SrTa2O6 in Pnma, As substituting for O (site 2 of 4), 1 in 24 by r2SCAN -> calculated largest gap near EF 1.063 eV, calculated electronic gap between occupied and empty levels 0.981 eV [experimental value: undoped SrTa2O6 (Pnma): band gap 4.4 eV (powder, diffuse-reflection absorption spectroscopy)]
trigonal Ba3Ti2MnO9 in #164, V_Ba× (site 2 of 2), 30-atom cell by r²SCAN+rVV10 -> total magnetic moment per cell 4.003 Bohr magnetons, maximum local spin moment 2.501 Bohr magnetons
ilmenite-type CaSnO3, P_O, 1 in 24 by r²SCAN+D3(BJ) -> calculated electronic gap between occupied and empty levels 1.160 eV
tetragonal LaPd4P2 in #136 by HSEsol -> D(E) averaged from about 0.4 eV below to about 0.4 eV above EF 0.407 states/eV per atom
Ag3Zn3Al in P63/m, (0001) surface, 11.1 Å film by HSE06 (remark: doubtful: it includes the strain energy of another functional's geometry) -> surface energy 0.81 J/m2
rhombohedral InGaP2 in #160, V_P× (site 7 of 8), 48-atom cell by r2SCAN (remark: doubtful: the moment doesn't fit the electron count, so bands are partly filled on this k-mesh) -> calculated electronic gap between occupied and empty levels 0.000 eV
FeAl6 in Cmcm, Co substituting for Al (site 3 of 3), 1 in 24 by LDA -> D(E) averaged from about 0.4 eV below to about 0.4 eV above EF 0.366 states/eV per atom
tetragonal LaPdGeP(1 0 0) surface in #129, 8.3 Å film by HSE06 -> work function Φ 3.72 eV
orthorhombic Sr4RuFeO8 in #65, H_i×, 28-atom cell by HSE06 -> D(E) averaged from about 0.4 eV below to about 0.4 eV above EF 0.042 states/eV per atom, spin polarisation near the Fermi level -100 %, total magnetic moment per cell 15 Bohr magnetons, maximum local spin moment 4.074 Bohr magnetons
CuGe in P63/mmc, (10-10) surface, 13.1 Å film by r2SCAN -> avg. NN distance rNN 2.439 Å, vertical distance between the film's topmost and bottommost nuclei 11.50 Å, closest atom–atom distance 2.418 Å
monoclinic TaTe4 in #15, Lu_Ta, 1 in 6 by MACE-MPA-0+D3(BJ) (machine-learned potential) -> energy of substitution -1.46 eV
tetragonal BaMg2AuSi in #107, Cd_Au, 1 in 5 by AM05 -> D(E) averaged from about 0.4 eV below to about 0.4 eV above EF 0.418 states/eV per atom